## Rh$_{6}$CoNi (P4/mmm, no. 123), SL with (m, n) = (1, 1)
MACE-MPA-0 (machine-learned potential) results
bulk modulus: 252 GPa

## Ti2AgAu (P2/m), 2 + 2 superlattice
EAM (force field) results
bulk modulus: 120 GPa

## TaNbS (P2$_{1}$/m, no. 11), SL with (m, n) = (2, 2)
rVV10 results
bulk modulus: 83 GPa

## Ba$_{8}$PbGeP$_{2}$ (P4/mmm, no. 123), SL with (m, n) = (1, 1)
PET-OMat-S (machine-learned potential) results
bulk modulus: 22 GPa

## Zn2C (Fm-3m)
DFT (LDA) results
bulk modulus: 167 GPa

## Ba$_{3}$SrCa$_{4}$Sn$_{2}$Si$_{2}$ (Pm, no. 6), SL with (m, n) = (1, 1)
PET-OMat-S (machine-learned potential) results
bulk modulus: 29 GPa

## TiCdMg$_{2}$ (P4/mmm, no. 123)
SevenNet-0 (machine-learned potential) results
bulk modulus: 53 GPa

## Cr4AsP (P4/nmm), 2 + 2 superlattice
DFT-PBEsol results
remark: not the ground state
bulk modulus: 162 GPa

## Y$_{3}$ZnN (Pm-3m, no. 221)
PET-MAD-S 1.6 (machine-learned potential) results
bulk modulus: 77 GPa

## alpha-ThSi2-type CaSi$_{2}$
PET-OMat-S (machine-learned potential) results
bulk modulus: 63 GPa

## FeCoGaGe (P4/nmm, no. 129), SL with (m, n) = (1, 1)
MACE-MPA-0 (machine-learned potential) results
bulk modulus: 172 GPa

## BaSrAt$_{4}$ (P-3m1, no. 164), SL with (m, n) = (1, 1)
PET-MAD-S 1.6+D3(BJ) (machine-learned potential) results
bulk modulus: 11 GPa

## Ni$_{6}$SnSb (Fm-3m, no. 225), SL with (m, n) = (1, 1)
PET-OMat-S (machine-learned potential) results
bulk modulus: 167 GPa

## SrCaAg$_{2}$As$_{2}$ (P-3m1, no. 164)
PET-OMAD-S (machine-learned potential) results
bulk modulus: 55 GPa

## K$_{2}$Au$_{4}$AsP (Pc, no. 7), SL with (m, n) = (2, 2)
PET-OMat-S (machine-learned potential) results
remark: doubtful: it relaxed to a cell whose proportions differ from the given one's by over 8%
bulk modulus: 24 GPa

## Sc4BC (Imma), 1 + 1 superlattice
PET-MAD-S 1.6 (machine-learned potential) results
bulk modulus: 55 GPa

## RuIrNi$_{4}$Al$_{2}$C (P4mm, no. 99), SL with (m, n) = (1, 1)
PET-OMat-S (machine-learned potential) results
bulk modulus: 197 GPa

## Fe$_{2}$Co$_{2}$Ni$_{3}$Pd$_{3}$ (Pm, no. 6), SL with (m, n) = (1, 1)
EAM (force field) results
bulk modulus: 162 GPa

## NbMnNi$_{2}$ (I4/mmm, no. 139)
PET-OMat-S (machine-learned potential) results
bulk modulus: 123 GPa

## Zn2VSe2S2 (C2), 1 + 1 superlattice
SevenNet-l3i5 (machine-learned potential) results
bulk modulus: 36 GPa

## Cu$_{3}$FeSe$_{2}$S$_{2}$ (P-42m, no. 111), SL with (m, n) = (2, 2)
DFT-PBEsol results
bulk modulus: 39 GPa

## Mo$_{2}$Ni$_{3}$Pt$_{3}$ (R-3m, no. 166), SL with (m, n) = (1, 1)
DFT-PBEsol results
bulk modulus: 262 GPa

## PdPtNi$_{6}$ (P-3m1, no. 164), SL with (m, n) = (2, 2)
EAM (force field) results
bulk modulus: 180 GPa

## CoZnGe (Amm2, no. 38)
MACE-MPA-0 (machine-learned potential) results
bulk modulus: 132 GPa

## HfTiCr$_{4}$ (F-43m, no. 216), SL with (m, n) = (1, 1)
DFT-PBEsol results
bulk modulus: 209 GPa

## Y2InGaC2O2 (P3m1), 1 + 1 superlattice
DFT-PBEsol results
bulk modulus: 145 GPa

## Hf$_{4}$Fe$_{3}$Ir (P4/mmm, no. 123)
PET-OMat-S (machine-learned potential) results
bulk modulus: 170 GPa

## LaYIr$_{2}$Zn (Pmmn, no. 59), SL with (m, n) = (2, 2)
SevenNet-0 (machine-learned potential) results
bulk modulus: 106 GPa

## Cs$_{2}$AuCuTe$_{2}$ (C2/m, no. 12)
DFT-PBEsol results
bulk modulus: 13 GPa

## AgAuIn$_{4}$ (P-3m1, no. 164), SL with (m, n) = (2, 2)
PET-OMAD-S (machine-learned potential) results
bulk modulus: 57 GPa

## FeCoPt2Ni2 (P-6m2), 1 + 1 superlattice
EAM (force field) results
bulk modulus: 227 GPa

## C54-TiSi$_{2}$
DFT-r2SCAN results
bulk modulus: 149 GPa
experimental value: bulk modulus = 148.9 GPa (single crystal, Hill average of Nakamura's measured elastic constants)